DFT results

crystal, symmetry, system, expt., method, remark, result
CuPt-ordered In2PAs, R3m, +0.5% uniaxial strain along [0001], -, GFN1-xTB (tight binding), -, volume 27.3 Å³ per atom
K₂CaH₂I₂, P4/mmm, -, -, PBE+D3(BJ), -, theoretical band gap 3.49 eV
Ba₂Pd₄PBi₃, P4mm, -, -, DFT (PBE), -, formation energy -0.55 eV per atom
VNb₂N₃, P6̄m2, -, -, DFT (PBE), -, formation energy -1.31 eV per atom
Pt, Fm-3m, -, "shear modulus = 64 GPa (approximate, depends on sample preparation), Young's modulus = 167 GPa (thin rod), C11 = 358 GPa (extrapolated to 0 K), C12 = 251 GPa (cubic, single crystal, 298 K)", DFT (PBE), -, density of states within about 0.2 eV of the Fermi level 1.882 states/eV per atom; mean Fermi velocity 4.090 10⁵ m/s; shear modulus (Hill average) 51.98 GPa; Young's modulus (Hill average) 145.7 GPa; elastic constant C11 301.7 GPa; elastic constant C12 219.4 GPa
WSSe, P6̄m2, -, "WSSe (Janus 2H-type monolayer, P3m1): highest zone-centre phonon = 423 cm⁻¹ (monolayer, 10 K, Raman)", GFN1-xTB (tight binding), without LO-TO splitting, highest zone-center phonon 444 cm⁻¹
Ta₂Ru₂Ni₃Si₈, R3m, -, -, DFT (PBEsol), -, lattice constant a 3.877 Å; lattice constant c 50.44 Å; density 7.318 g/cm³; mean distance to the nearest neighbour 2.392 Å; shortest distance from Si to its first shell of neighbours 2.321 Å; longest distance from Si to its first shell of neighbours 2.981 Å
Ga3AlAs4, P3m1, +0.75% uniaxial strain along [0001], -, MACE-MPA-0+D3(BJ) (machine-learned potential), -, volume 23.0 Å³ per atom
LiFeTaO₄, P4₁22, -, -, PBE+U, -, largest spin moment on one atom 3.720 μB
PbSiH₈, Amm2, -, -, DFT (PBEsol), -, density 4.373 g/cm³; mean distance to the nearest neighbour 1.101 Å; lattice constant a 4.355 Å; lattice constant b 4.078 Å; lattice constant c 10.40 Å; mean distance from the Si site to its first shell of neighbours 2.222 Å
PdPtTe₂, P3̄m1, at 2 GPa, -, revPBE, -, density of states within about 0.2 eV of the Fermi level 0.534 states/eV per atom
NbSb₂, C2/m, "(010) biaxial strain, ε = -0.8%", -, DFT (r2SCAN), -, theoretical band gap 0.00 eV
CuAu-ordered Ga₀.₅Al₀.₅N, P4̄m2, uniaxially strained by +3% along [001], "Ga0.5Al0.5N (alloy, P63mc): electronic permittivity = 4.4 (film, in the basal plane, infrared ellipsometry)", DFT (PBE), -, lowest optical phonon at the zone centre (negative if imaginary) 242.9 cm⁻¹; mean electronic relative permittivity 5.271; long-wavelength refractive index (mean over directions) 2.296; birefringence (extraordinary less ordinary index) 0.002
half-Heusler LuPtBi, F-43m, -, -, DFT (PBE), -, volume 24.8 Å³ per atom
CdZn₃S₂Se₂, P3m1, -, -, Stillinger-Weber (force field), -, volume 22.4 Å³ per atom
Li₂BiNbO₆, Amm2, "uniaxially strained by +3% along [010], zero transverse strain", -, DFT (PBE), -, mean distance to the nearest neighbour 1.943 Å; shortest distance from Nb to its first shell of neighbours 1.793 Å; longest distance from Nb to its first shell of neighbours 2.007 Å
MnP-type PtGe, -, -, -, PET-OMat-S (machine-learned potential), without LO-TO splitting, highest zone-center phonon 239 cm⁻¹
ordered Ta₁.₅Nb₀.₅O₅, Pm, "(001) biaxial strain, ε = +1.2%", -, PET-MAD-S 1.6 (machine-learned potential), -, volume 18.3 Å³ per atom
FeSb, P6₃/mmc, -, -, DFT (PBEsol), without LO-TO splitting, highest zone-center phonon 254 cm⁻¹
SnPtS₄, -, atomically thin sheet, -, DFT (PBE), -, theoretical smallest direct gap 1.723 eV
Ni₃Sn₂Sb₂, C2/m, -, -, DFT (PBEsol), -, density of states within about 0.2 eV of the Fermi level 0.408 states/eV per atom
Ga₅AlP₆, C222, -, -, DFT (r2SCAN), -, hole mass (harmonic mean over directions) 0.250 m_e
Hf₂NbTi₃C₆, C2/m, "(001) biaxial strain, ε = -1.2%", -, WC, -, density of states within about 0.4 eV of the Fermi level 0.214 states/eV per atom
Ta₂W, Fmmm, uniaxially strained by +0.75% along [100], -, EAM (force field), -, "energy relative to the unstrained cell 0.553 meV/atom; uniaxial stress, positive in tension 1.377 GPa"